{"compound": "hexagonal Ti2Sn", "space_group": "#194", "system": "under biaxial strain of -1.5% in the (0001) plane", "method": "r²SCAN+SOC", "DOS near EF (about ±0.2 eV) [states/eV per atom]": 0.464, "strain energy Es [meV per atom]": 8.376, "mean in-plane stress σ∥ (positive = tensile) [GPa]": -5.097}
{"compound": "tetragonal YCu2GeSi", "space_group": "#107", "method": "PET-OMat-S (machine-learned potential)", "lowest zone-center optical phonon frequency (negative if imaginary) [cm⁻¹]": 90.74}
{"compound": "tetragonal AgAlSe2", "space_group": "#115", "system": "under biaxial strain of +1.2% in the (001) plane", "method": "MACE-MPA-0+D3(BJ) (machine-learned potential)", "V/N [Å³ per atom]": 24, "expt.": "unstrained AgAlSe2 (I-42d): volume = 23.83 Å³/atom (diffraction)"}
{"compound": "Hg3GeS4", "space_group": "P1", "method": "HSE06+D3(BJ)", "calculated lowest direct band-gap energy E_dir [eV]": 2.764, "Voigt–Reuss–Hill shear modulus [GPa]": 21.14, "E_Hill [GPa]": 55.01, "polycrystalline Poisson's ratio ν (Hill average)": 0.301}
{"compound": "InS", "space_group": "Pnnm", "system": "+1% biaxial strain in the (100) plane", "method": "PET-OMat-S (machine-learned potential)", "strain energy Es [meV per atom]": 0.773, "mean in-plane stress σ∥ (positive = tensile) [GPa]": 0.432}
{"compound": "orthorhombic ordered In0.5Ga0.5N", "space_group": "#31", "method": "HISS", "calculated lowest direct band-gap energy E_dir [eV]": 2.272, "expt.": "In0.5Ga0.5N (alloy, wurtzite, P63mc): band gap = 1.75 eV (film, 295 K, optical absorption)"}
{"compound": "Mg3HgS4", "space_group": "P-43m", "method": "evGW@r²SCAN", "calculated lowest direct band-gap energy E_dir [eV]": 3.853}
{"compound": "mazorite (Ba3P2O8)", "method": "HSE06", "calculated lowest direct band-gap energy E_dir [eV]": 7.064}
{"compound": "tetragonal SrCa2Zn3", "space_group": "#123", "method": "r2SCAN", "ρλ figure of merit for c-axis transport [10⁻¹⁶ Ω m²]": 14.35}
{"compound": "monoclinic Ta4Rh3Au5", "space_group": "#8", "method": "r²SCAN+D3(BJ)-ATM", "E_f [eV atom⁻¹]": -0.2}
{"compound": "orthorhombic TiTa2W", "space_group": "#71", "method": "LDA", "DOS near EF (about ±0.4 eV) [states/eV per atom]": 1.180}
{"compound": "trigonal Ba2SrAs2", "space_group": "#164", "system": "under biaxial strain of -1.5% in the (0001) plane", "method": "HSE06", "cell length a [Å]": 5.371, "cell parameter along the c axis [Å]": 7.246, "density ρ [g/cm^3]": 4.697, "avg. NN distance rNN [Å]": 3.242, "minimum first-shell coordination distance d_min of As [Å]": 3.191, "longest As bond length in the first coordination shell [Å]": 3.746}
{"compound": "rhombohedral In4GaPAs4", "space_group": "#160", "method": "r2SCAN", "lowest zone-center optical phonon frequency (negative if imaginary) [cm⁻¹]": 34.46}
{"compound": "orthorhombic ordered Cd0.75Zn0.25Te", "space_group": "#38", "method": "r²SCAN+rVV10+SOC", "V/N [Å³ per atom]": 33}
{"compound": "monoclinic ordered In0.25Ga0.75P", "space_group": "#6", "method": "r2SCAN", "lowest zone-center optical phonon frequency (negative if imaginary) [cm⁻¹]": 62.04}
{"compound": "Sn4N", "space_group": "Cmmm", "method": "MACE-MPA-0 (machine-learned potential)", "remark": "without LO-TO splitting", "ω_max(Γ) [cm⁻¹]": 225}
{"compound": "orthorhombic Ti5Ru", "space_group": "#65", "method": "r2SCAN", "lowest zone-center optical phonon frequency (negative if imaginary) [cm⁻¹]": 120.8}
{"compound": "tetragonal ZrNi2Cu", "space_group": "#123", "method": "PBEsol", "DOS near EF (about ±0.2 eV) [states/eV per atom]": 0.342, "average band velocity magnitude at EF [10⁵ m/s]": 4.745, "Voigt–Reuss–Hill shear modulus [GPa]": 64.85, "E_Hill [GPa]": 172.5, "elastic tensor component C11 [GPa]": 220.1, "elastic tensor component C12 [GPa]": 163.1}
{"compound": "trigonal In3Al3Sb2As4", "space_group": "#156", "system": "under biaxial strain of -1% in the (11-20) plane", "method": "r2SCAN", "lowest zone-center optical phonon frequency (negative if imaginary) [cm⁻¹]": 30.40}
{"compound": "Sr4MgS5", "space_group": "I4/mmm", "method": "rSCAN", "average electron effective mass [m_0]": 0.45}
{"compound": "trigonal La2Rh", "space_group": "#164", "method": "N12", "E_f [eV atom⁻¹]": -0.4}
{"compound": "tetragonal IrCu", "space_group": "#99", "method": "OFR2", "V/N [Å³ per atom]": 13}
{"compound": "delafossite InCuO2", "method": "HSE06", "calculated bandgap energy [eV]": 1.7}
{"compound": "tetragonal MoRhPt", "space_group": "#107", "method": "PET-OMAD-S (machine-learned potential)", "V/N [Å³ per atom]": 14}